At the DFT-PBE level, Be2C (Fm-3m) (-0.75% uniaxial strain along [111]) shows an electron effective mass of 0.30 m_0.
When Mg3As2 (cubic, Ia-3) is measured, the band gap is 2.6 eV. At the hybrid DFT (HSE06) level, β-Mg3As2 (P-3m1) shows a calculated bandgap of 1.52 eV.
At the SevenNet-0 (machine-learned potential) level, B20 RuGe (P213) (biaxial ε_∥ = +1%, (111) plane) shows an elastic strain energy of 1.501 meV atom⁻¹ and an average in-plane stress (σ_xx + σ_yy)/2 (tensile > 0) of 1.721 GPa.
According to DFT-PBE, Sn3Se2Te (P-3m1) (biaxial ε_∥ = -1.5%, (0001) plane) has a calculated bandgap of 0.00 eV.
In the lab, unstrained SnCl2 (Pnma) shows a band gap of 3.9 eV (300 K, diffuse reflectance). At the HSE06@PBE level, cotunnite-type SnCl2 (Pnma) (biaxial ε_∥ = +3%, (100) plane) shows a calculated bandgap of 3.91 eV.
At the DFT (LDA) level, In2CO (P-6m2) shows a formation enthalpy of -0.18 eV per atom.
At the LAK level, Pt2Si3 (platinum silicide) (P63/mmc) (biaxial ε_∥ = -1.6%, (0001) plane) shows a D(E) averaged from about 0.2 eV below to about 0.2 eV above E_F of 0.250 states/eV per atom.
According to MACE-MPA-0 (machine-learned potential), the Fe-Ni compound Fe7Ni (Cmmm) has a Hill shear modulus of 84.86 GPa, a VRH Young's modulus of 221.2 GPa, a Hill-averaged Poisson ratio of 0.303, a longitudinal sound velocity v_l (polycrystalline) of 6.168 km/s, a polycrystalline shear wave velocity of 3.278 km/s and an elastic Debye temperature θ_D of 478.8 K.
Experiment gives Ta2O5 (phase not stated) a band gap of 3.9 eV. At the r2SCAN+rVV10 level, Ta2O5 (tantalum oxide) (I4/mmm) shows a calculated bandgap of 2.06 eV.
According to DFT-PBEsol, Ti3AlN4 (P3m1) has a calculated bandgap of 0.00 eV.
According to PET-OMat-S (machine-learned potential), the Fe-Ga compound FeGa13 (C2/m) has a cell volume per atom of 18.2 Å3/atom.
At the DFT (r2SCAN) level, HfRu2NiSi4 (hafnium ruthenium nickel silicide) (Pm) (under uniaxial strain of +0.5% in the [001] direction) shows a cell volume per atom of 14.3 Å3/atom.
Experimentally, TlCl (Pm-3m) has a smallest direct gap of 3.41 eV (CsCl structure, 4.2 K, X6+ to X6-). According to rSCAN, CsCl-type TlCl has a calculated smallest valence-to-conduction band gap at the same k-point of 2.469 eV.
At the EAM (force field) level, the Ni-Au compound Ni3Au (Imm2) (biaxial ε_∥ = +0.5%, (010) plane) shows a cell volume per atom of 12.6 Å3/atom.
According to PET-OMat-S (machine-learned potential), Ti2SiN (R-3m) has a cell volume per atom of 12.6 Å3/atom.
According to DFT-PBEsol, CsAuTe (cesium gold telluride) (Pmma) (biaxial ε_∥ = -1.2%, (001) plane) has an elastic strain energy of 0.838 meV atom⁻¹ and an average in-plane stress (σ_xx + σ_yy)/2 (tensile > 0) of -0.288 GPa.
According to DFT-PBE, ordered Mg0.5Cd0.5SnO3 (R3) (uniaxial ε_[0001] = +4.5%, ε_⊥ = 0) has a calculated smallest valence-to-conduction band gap at the same k-point of 1.686 eV.
At the non-SCC DFTB+LJ (tight binding) level, hexagonal BN (+2.25% shear, axes [11-20] and [1-100]) shows an electron effective mass of 0.58 m_0.
At the MACE-MPA-0 (machine-learned potential) level, the Pd-Co-Ni compound Pd2CoNi (P3m1) shows a Hill shear modulus of 60.70 GPa, a VRH Young's modulus of 162.2 GPa, a second-order elastic constant C11 of 262.9 GPa, a second-order elastic constant C12 of 143.9 GPa, a second-order elastic constant C13 of 101.0 GPa and a second-order elastic constant C33 of 269.2 GPa.
According to DFT (r2SCAN), MgSnO3 (magnesium tin oxide) (Pnma) has a cell volume per atom of 11.0 Å3/atom.
According to HSE06@PBE, ordered Mg0.125Zn0.875Te (Pm) (under uniaxial strain of +2.4% in the [100] direction) has a calculated bandgap of 2.12 eV.
At the PET-MAD-S 1.6+D3(BJ) (machine-learned potential) level, GaSb (gallium antimonide) (biaxial ε_∥ = +2%, (001) plane) shows a cell volume per atom of 29.0 Å3/atom.
At the DFT-PBEsol level, LiCuPbN2 (P-4m2) shows a cell volume per atom of 12.8 Å3/atom.
According to DFT-PBE, Pd3Cu3Sn2 (Pmm2) has a cell volume per atom of 15.9 Å3/atom.
According to DFT-PBE, CoNi3Si8 (cobalt nickel silicide) (Pm-3m) (biaxial ε_∥ = -1.5%, (111) plane) has an elastic strain energy of 6.363 meV atom⁻¹ and an average in-plane stress (σ_xx + σ_yy)/2 (tensile > 0) of -5.140 GPa.
According to DFT (r2SCAN), LaBi2FeO6 (lanthanum bismuth iron oxide) (R3) (at a pressure of 5 GPa) (remark: doubtful) has an electron effective mass of 3.94 m_0.
According to GFN1-xTB (tight binding), GaAl2P2As (Cm) has a cell volume per atom of 21.8 Å3/atom.
According to DFT-PBE, InSbS4 (Cmmm) (at a pressure of 8 GPa) (remark: doubtful) has a D(E) averaged from about 0.2 eV below to about 0.2 eV above E_F of 0.140 states/eV per atom.
According to MACE-MPA-0 (machine-learned potential), Cd7Sb (cadmium antimonide) (P4/mmm) has a cell volume per atom of 23.6 Å3/atom.
Experimentally, unstrained Pb0.5Sn0.5Te (alloy, cubic rocksalt, Fm-3m) has a highest zone-centre phonon of 29.04 cm⁻¹ (5 K, inelastic neutron scattering). At the DFT-PBEsol level, PbSnTe2 (P4/mmm) (+0.75% uniaxial strain along [100]) (remark: without LO-TO splitting) shows a highest Γ-point phonon frequency of 87 1/cm.
At the PET-OMat-S (machine-learned potential) level, CaMn2Sb2 (calcium manganese antimonide) (P-3m1) shows a cell volume per atom of 26.7 Å3/atom.
At the DFT-PBE level, ordered NbW0.5Mo0.5Se4 (Pmm2) (under uniaxial strain of -2.25% in the [001] direction) (remark: doubtful: the average over energy may be far from the value at the Fermi level itself, and can even change the other way) shows a D(E) averaged from about 0.4 eV below to about 0.4 eV above E_F of 0.469 states/eV per atom.